Simulation summary

Compound & Symmetry & Functional & Remark & Result & lab value \\
\hline
TiW2 & Fmmm & PBE & - & density 14.22 g/cm³; mean distance to the nearest neighbour 2.742 Å; lattice constant a 3.175 Å; lattice constant b 4.526 Å; lattice constant c 13.51 Å; mean distance from the Ti site to its 8 nearest neighbours 2.766 Å & - \\
hexagonal GeSb4Te7 & - & LDA & - & calculated band gap 0.1 eV & GeSb4Te7 (amorphous): optical gap 0.5 eV (film, optical transmission) \\
SiGe & R-3m & SevenNet-0 (machine-learned potential) & without LO-TO splitting & top optical phonon 363 cm-1 & Si0.5Ge0.5 (diamond-type random alloy, Fd-3m): highest zone-centre phonon 490 cm⁻¹ (film, 300 K, Raman scattering) \\
hexagonal GaP & - & PET-OMat-S+D3(BJ) (machine-learned potential) & - & lowest optical phonon at the zone centre (negative if imaginary) 67.06 cm⁻¹ & - \\